Computed values

At the PET-MAD-S 1.6 (machine-learned potential) level, HgSnSr₂ (space group P4/mmm) shows a shear modulus (Hill average) of 36.00 GPa, a Young's modulus (Hill average) of 83.20 GPa, an elastic constant C11 of 90.39 GPa, an elastic constant C12 of 20.53 GPa, an elastic constant C13 of 7.73 GPa and an elastic constant C33 of 109.7 GPa.
At the DFT-r2SCAN level, Br₂Cl₂MnRb₂ (space group Cmm2) (superlattice with a 2 + 2 repeat) (remark: not the ground state) shows a shear modulus (Hill average) of 8.88 GPa, a Young's modulus (Hill average) of 23.28 GPa, a largest spin moment on one atom of 4.575 μB, an orbital moment of the most magnetic element of 0.002 μB, a Poisson's ratio (Hill average) of 0.310 and a longitudinal speed of sound in a polycrystal of 3.096 km/s.
At the DFT-PBEsol level, AgCo₂Sn (space group P4/mmm) shows a shear modulus (Hill average) of 61.95 GPa, a Young's modulus (Hill average) of 165.4 GPa, an elastic constant C11 of 262.2 GPa, an elastic constant C12 of 89.07 GPa, an elastic constant C13 of 154.7 GPa and an elastic constant C33 of 183.6 GPa.
At the PET-OMat-S (machine-learned potential) level, Cu₃MnPd₄ (space group P4/mmm) shows a shear modulus (Hill average) of 41.34 GPa, a Young's modulus (Hill average) of 113.1 GPa, an elastic constant C11 of 235.1 GPa, an elastic constant C12 of 57.21 GPa, an elastic constant C13 of 137.7 GPa and an elastic constant C33 of 155.0 GPa.
At the PET-OMat-S (machine-learned potential) level, HfMn2AsP (space group Pmmn) (2 + 2 superlattice) shows a shear modulus (Hill average) of 69.71 GPa, a Young's modulus (Hill average) of 184.3 GPa, a Poisson's ratio (Hill average) of 0.322, a longitudinal speed of sound in a polycrystal of 5.356 km/s, a transverse speed of sound in a polycrystal of 2.743 km/s and an elastic Debye temperature of 378.4 K.
At the PET-MAD-S 1.6 (machine-learned potential) level, F₂SSeY₂ (space group P2/m) (superlattice with a 1 + 1 repeat) shows a shear modulus (Hill average) of 23.52 GPa, a Young's modulus (Hill average) of 63.31 GPa, a Poisson's ratio (Hill average) of 0.346, a longitudinal speed of sound in a polycrystal of 4.734 km/s, a transverse speed of sound in a polycrystal of 2.298 km/s and an elastic Debye temperature of 281.8 K.
According to MACE-MPA-0 (machine-learned potential), MgPb2SnSe2S2 (space group P21/m) (2 + 2 superlattice) has a shear modulus (Hill average) of 20.45 GPa, a Young's modulus (Hill average) of 52.92 GPa, a Poisson's ratio (Hill average) of 0.294, a longitudinal speed of sound in a polycrystal of 3.351 km/s, a transverse speed of sound in a polycrystal of 1.809 km/s and an elastic Debye temperature of 203.2 K.
At the PET-MAD-S 1.6 (machine-learned potential) level, Ru2SiGe (space group R-3m) (2 + 2 superlattice) shows a shear modulus (Hill average) of 118.9 GPa, a Young's modulus (Hill average) of 301.0 GPa, a Poisson's ratio (Hill average) of 0.266, a longitudinal speed of sound in a polycrystal of 6.213 km/s, a transverse speed of sound in a polycrystal of 3.506 km/s and an elastic Debye temperature of 493.8 K.
According to MACE-MPA-0 (machine-learned potential), LaNbVSi2C (space group P4/mmm) (1 + 1 superlattice) has a shear modulus (Hill average) of 78.37 GPa, a Young's modulus (Hill average) of 198.6 GPa, an elastic constant C11 of 282.9 GPa, an elastic constant C12 of 109.1 GPa, an elastic constant C13 of 76.61 GPa and an elastic constant C33 of 209.1 GPa.
At the SevenNet-l3i5 (machine-learned potential) level, AgAu (space group Pbcm) (superlattice with a 2 + 2 repeat) shows a shear modulus (Hill average) of 20.79 GPa, a Young's modulus (Hill average) of 58.72 GPa, a Poisson's ratio (Hill average) of 0.412, a longitudinal speed of sound in a polycrystal of 3.159 km/s, a transverse speed of sound in a polycrystal of 1.220 km/s and an elastic Debye temperature of 156.8 K.
According to PET-OMAD-S (machine-learned potential), NbPd₄ (space group I4/m) has a shear modulus (Hill average) of 73.84 GPa, a Young's modulus (Hill average) of 197.6 GPa, an elastic constant C11 of 283.3 GPa, an elastic constant C12 of 146.1 GPa, an elastic constant C13 of 174.8 GPa and an elastic constant C33 of 274.4 GPa.
According to PET-OMAD-S (machine-learned potential), AlSb (space group P63/mmc) has a shear modulus (Hill average) of 17.15 GPa, a Young's modulus (Hill average) of 47.40 GPa, an elastic constant C11 of 94.26 GPa, an elastic constant C12 of 65.59 GPa, an elastic constant C13 of 46.13 GPa and an elastic constant C33 of 97.16 GPa. Measurements on AlSb (F-43m) find a Young's modulus of 83 GPa (polycrystal, 298 K). Measurements on AlSb (zincblende, F-43m) find a shear modulus of 31.1 GPa (isotropic polycrystal average).
At the PET-OMAD-S (machine-learned potential) level, Cd₆LaY (space group P4/mmm) (superlattice with a 1 + 1 repeat) shows a shear modulus (Hill average) of 15.31 GPa, a Young's modulus (Hill average) of 42.07 GPa, a Poisson's ratio (Hill average) of 0.374, a longitudinal speed of sound in a polycrystal of 3.076 km/s, a transverse speed of sound in a polycrystal of 1.380 km/s and an elastic Debye temperature of 162.2 K.
At the SevenNet-l3i5 (machine-learned potential) level, DyCo2BC (space group I4mm) shows a shear modulus (Hill average) of 69.78 GPa, a Young's modulus (Hill average) of 184.7 GPa, an elastic constant C11 of 348.8 GPa, an elastic constant C12 of 171.5 GPa, an elastic constant C13 of 92.59 GPa and an elastic constant C33 of 223.6 GPa.
According to SevenNet-l3i5 (machine-learned potential), GaInPt₂Si₂ (space group P2₁/m) (superlattice with a 2 + 2 repeat) has a shear modulus (Hill average) of 12.16 GPa, a Young's modulus (Hill average) of 35.07 GPa, a Poisson's ratio (Hill average) of 0.442, a longitudinal speed of sound in a polycrystal of 3.497 km/s, a transverse speed of sound in a polycrystal of 1.127 km/s and an elastic Debye temperature of 145.1 K.
At the CHGNet 0.3.0 (machine-learned potential) level, Hg₂SSe (space group P-4m2) (superlattice with a 3 + 3 repeat) shows a shear modulus (Hill average) of 6.15 GPa, a Young's modulus (Hill average) of 17.66 GPa, a Poisson's ratio (Hill average) of 0.437, a longitudinal speed of sound in a polycrystal of 2.728 km/s, a transverse speed of sound in a polycrystal of 0.913 km/s and an elastic Debye temperature of 100.8 K.
According to MACE-MPA-0 (machine-learned potential), Cu₂Ga₂HfZr (space group P-3m1) (superlattice with a 1 + 1 repeat) has a shear modulus (Hill average) of 70.76 GPa, a Young's modulus (Hill average) of 176.2 GPa, a highest zone-centre vibration of the computed cell of 230.4 cm⁻¹, a Poisson's ratio (Hill average) of 0.245, a longitudinal speed of sound in a polycrystal of 4.813 km/s and a transverse speed of sound in a polycrystal of 2.796 km/s.
At the vdW-DF3-opt2 level, zinc-blende HgSe shows a shear modulus (Hill average) of 11.94 GPa, a Young's modulus (Hill average) of 33.02 GPa, an elastic constant C11 of 54.82 GPa, an elastic constant C12 of 42.89 GPa, an elastic constant C44 of 18.95 GPa and a Poisson's ratio (Hill average) of 0.383. As measured, it has a shear modulus of 14.8 GPa (isotropic average of measured elastic constants), a C11 of 61 GPa (cubic), a C12 of 43.1 GPa (single crystal, 298 K), a C44 of 22 GPa (cubic) and a Poisson's ratio of 0.361 (isotropic average of measured elastic constants).
According to PBEsol0, MgO has a shear modulus (Hill average) of 140.8 GPa, a Young's modulus (Hill average) of 334.7 GPa, an elastic constant C11 of 335.5 GPa, an elastic constant C12 of 101.2 GPa, an elastic constant C44 of 159.1 GPa and a Poisson's ratio (Hill average) of 0.189. In the lab, it shows a shear modulus of 130 GPa (rock salt, 293 K), a Young's modulus of 310 GPa (ceramic, typical value), a C11 of 297.8 GPa (293 K), a C12 of 95.1 GPa (rock salt, single crystal, 300 K, Brillouin light scattering with XRD), a C44 of 155 GPa (rocksalt (cubic periclase), single crystal, 300 K, Brillouin light scattering) and a Poisson's ratio of 0.18 (295 K, Voigt-Reuss-Hill average of measured elastic constants).
According to DFT-PBEsol, AgGaSSe (space group P-4m2) (superlattice with a 2 + 2 repeat) has a shear modulus (Hill average) of 19.95 GPa, a Young's modulus (Hill average) of 54.34 GPa, an elastic constant C11 of 97.90 GPa, an elastic constant C12 of 36.62 GPa, an elastic constant C13 of 58.01 GPa and an elastic constant C33 of 93.49 GPa.
At the PET-OMat-S (machine-learned potential) level, Al₂CdY₃ (space group P4/mmm) shows a shear modulus (Hill average) of 30.34 GPa, a Young's modulus (Hill average) of 78.03 GPa, an elastic constant C11 of 75.43 GPa, an elastic constant C12 of 51.65 GPa, an elastic constant C13 of 54.07 GPa and an elastic constant C33 of 76.07 GPa.
According to PET-OMat-S (machine-learned potential), FeNiRh₂Zr₈ (space group P42₁2) (superlattice with a 2 + 2 repeat) has a shear modulus (Hill average) of 12.20 GPa, a Young's modulus (Hill average) of 35.30 GPa, a Poisson's ratio (Hill average) of 0.447, a longitudinal speed of sound in a polycrystal of 4.118 km/s, a transverse speed of sound in a polycrystal of 1.274 km/s and an elastic Debye temperature of 161.0 K.
At the DFT-PBEsol level, AgAuBa₂F₂O₄Sr₂ (space group Cm) (superlattice with a 2 + 2 repeat) shows a shear modulus (Hill average) of 12.26 GPa, a Young's modulus (Hill average) of 33.98 GPa, a highest zone-centre vibration of the computed cell of 591.6 cm⁻¹, a Poisson's ratio (Hill average) of 0.386, a longitudinal speed of sound in a polycrystal of 3.363 km/s and a transverse speed of sound in a polycrystal of 1.450 km/s.
At the PET-OMat-S (machine-learned potential) level, Pd₄Si (space group Cmmm) shows a shear modulus (Hill average) of 46.31 GPa, a Young's modulus (Hill average) of 126.1 GPa, a Poisson's ratio (Hill average) of 0.362, a longitudinal speed of sound in a polycrystal of 4.698 km/s, a transverse speed of sound in a polycrystal of 2.186 km/s and an elastic Debye temperature of 293.6 K. Experiment gives Pd4Si (amorphous) a shear modulus of 35.5 GPa (293 K), a Young's modulus of 88 GPa and a Poisson's ratio of 0.4.
At the PET-OMat-S (machine-learned potential) level, BaMg3Ag2 (space group P6/mmm) shows a shear modulus (Hill average) of 16.01 GPa, a Young's modulus (Hill average) of 41.84 GPa, an elastic constant C11 of 51.89 GPa, an elastic constant C12 of 24.73 GPa, an elastic constant C13 of 27.16 GPa and an elastic constant C33 of 66.03 GPa.
At the EAM (force field) level, Al₂CoPt₃ (space group Cm) (remark: doubtful: it relaxed to a cell whose proportions differ from the given one's by over 8%) shows a shear modulus (Hill average) of 62.19 GPa, a Young's modulus (Hill average) of 169.6 GPa, a highest zone-centre vibration of the computed cell of 329.1 cm⁻¹, a Poisson's ratio (Hill average) of 0.364, a longitudinal speed of sound in a polycrystal of 4.652 km/s and a transverse speed of sound in a polycrystal of 2.154 km/s.
According to PET-MAD-S 1.6 (machine-learned potential), AgCu2I2Br2 (space group P-42m) (2 + 2 superlattice) has a shear modulus (Hill average) of 6.47 GPa, a Young's modulus (Hill average) of 17.59 GPa, an elastic constant C11 of 28.33 GPa, an elastic constant C12 of 20.43 GPa, an elastic constant C13 of 17.60 GPa and an elastic constant C33 of 23.34 GPa.
At the PET-MAD-S 1.6 (machine-learned potential) level, At₄CdMg (space group I-4) (superlattice with a 1 + 1 repeat) (remark: doubtful: it relaxed to a cell whose proportions differ from the given one's by over 8%) shows a shear modulus (Hill average) of 4.33 GPa, a Young's modulus (Hill average) of 11.27 GPa, a highest zone-centre vibration of the computed cell of 215.4 cm⁻¹, a Poisson's ratio (Hill average) of 0.302, a longitudinal speed of sound in a polycrystal of 1.579 km/s and a transverse speed of sound in a polycrystal of 0.841 km/s.
At the SevenNet-0 (machine-learned potential) level, MnTa₂W (space group P4/mmm) shows a shear modulus (Hill average) of 35.06 GPa, a Young's modulus (Hill average) of 100.2 GPa, an elastic constant C11 of 318.2 GPa, an elastic constant C12 of 199.8 GPa, an elastic constant C13 of 201.6 GPa and an elastic constant C33 of 269.1 GPa.
At the PET-MAD-S 1.6 (machine-learned potential) level, Mo3W3Ge2 (space group R-3) (2 + 2 superlattice) shows a shear modulus (Hill average) of 123.6 GPa, a Young's modulus (Hill average) of 311.8 GPa, a Poisson's ratio (Hill average) of 0.262, a longitudinal speed of sound in a polycrystal of 5.329 km/s, a transverse speed of sound in a polycrystal of 3.027 km/s and an elastic Debye temperature of 404.8 K.
According to PET-OMat-S (machine-learned potential), SnGeSi2C2 (space group Pmm2) (2 + 2 superlattice) has a shear modulus (Hill average) of 42.36 GPa, a Young's modulus (Hill average) of 112.8 GPa, a Poisson's ratio (Hill average) of 0.331, a longitudinal speed of sound in a polycrystal of 5.902 km/s, a transverse speed of sound in a polycrystal of 2.964 km/s and an elastic Debye temperature of 396.2 K.
According to PET-MAD-S 1.6 (machine-learned potential), GaOs₄ (space group I4/m) has a shear modulus (Hill average) of 155.7 GPa, a Young's modulus (Hill average) of 402.4 GPa, an elastic constant C11 of 475.3 GPa, an elastic constant C12 of 270.9 GPa, an elastic constant C13 of 225.8 GPa and an elastic constant C33 of 503.9 GPa.